Calculated properties

r²SCAN+D3(BJ)-ATM gives Nb3VO10 in Pm a volume per atom of 12.4 Å³ per atom. OFR2 gives Ni7Ag in Fm-3m a volume per atom of 11.2 Å³ per atom. WC predicts that tetragonal SnSi$_{5}$ (tin silicide) in I-4m2 (under 4.5 GPa pressure) has a volume per atom of 21.3 Å³ per atom. Measurements on Ba2InAlO5 (P63/mmc) find a volume of 15.78 Å³/atom (diffraction). rMS-RPBEl predicts that orthorhombic Ba$_{2}$InAlO$_{5}$ (barium indium aluminum oxide) in Imma has a volume per atom of 15.8 Å³ per atom. r2SCAN predicts that full-Heusler FeCo$_{2}$Ge (-1.2% strain applied along the [110] axis) has a volume per atom of 11.5 Å³ per atom. r2SCAN predicts that rhombohedral LiMg$_{3}$Ge$_{8}$ (lithium magnesium germanide) in R-3m has a volume per atom of 20.4 Å³ per atom. PET-MAD-S 1.6 (machine-learned potential) gives Ag2MgGeTe4 in I-4 a volume per atom of 31.9 Å³ per atom. BEEF-vdW gives tetragonal As2 Ge1 Sn1 Te4 Ti4 in I-42m (under 6 GPa pressure) a volume per atom of 19.6 Å³ per atom.